Computed values

crystal; space group; system; theory; remark; result; expt.
Cr₂C; Fddd, No. 70; -; r2SCAN; -; N(E) within ~0.4 eV of E_F 0.740 states/eV per atom; -
Zn₂P₂O₇; P2₁/c, No. 14; -; PET-OMat-S (machine-learned potential); without LO-TO splitting; highest-frequency Γ mode without LO–TO splitting 1164 cm^-1; -
EuPt4Ag; F-43m; -; PBEsol; not the ground state; net magnetic moment μ 1.10 Bohr magnetons per atom; -
CdMgSe2; P3m1; +3.6% shear strain between [11-20] and [1-100]; r2SCAN; -; "E_strained − E_unstrained 1.720 meV per atom; shear component of the stress tensor 0.554 GPa"; -
Cu₂CdGeTe₄; I4̄2m, No. 121; biaxial ε_∥ = -1.2%, (001) plane; HSE06; -; computed electronic band gap 0.75 eV; -
C16H2Br2F10N4; P-1; -; GW (G0W0 from HSE06); -; computed electronic band gap 4.89 eV; -
V₄GaSi; P4/mmm, No. 123; -; r2SCAN; -; cell volume per atom 13.3 Å³ per atom; -
La4AuAg2Ga; R-3m; -; SevenNet-l3i5 (machine-learned potential); -; "C44 12.26 GPa; VRH Poisson's ratio 0.378; longitudinal acoustic velocity (polycrystalline average) 3.005 km/s; speed of sound (shear waves, polycrystal) 1.329 km/s; θ_D from elastic constants 147.6 K"; -
rhombohedral Bi2Te3; R-3m; +2.4% uniaxial strain along [0001]; HLE17; -; m_e* 0.15 m_0; unstrained Bi2Te3 (tetradymite, R-3m): electron mass = 0.58 m_e (density-of-states)
Cd₂STe; I4̄2d, No. 122; -; GLLB-SC; -; m_e* 0.11 m_0; -
Sc₈AsP₃S₄; R3̄m, No. 166; -; r2SCAN; -; cell volume per atom 18.5 Å³ per atom; -
bromoform (CHBr₃); P6₃, No. 173; -; revM06; -; computed electronic band gap 6.87 eV; -
H₄SnNI₃; R3, No. 146; -; LAK; -; m_e* 0.66 m_0; -
thortveitite-type In₂Ge₂O₇; C2/m, No. 12; biaxial ε_∥ = -3.6%, (100) plane; TM; doubtful: the cell may not be fully relaxed; cell volume per atom 12.6 Å³ per atom; unstrained In2Ge2O7 (C2/m): volume = 12.73 Å³/atom (300 K, diffraction)
MgPb₂; Pnma, No. 62; -; PET-OMat-S (machine-learned potential); -; cell volume per atom 28.7 Å³ per atom; -
AgCl; R3m, No. 160; -; PBEsol; -; cell volume per atom 25.4 Å³ per atom; AgCl (Fm-3m): volume = 21.33 Å³/atom (diffraction)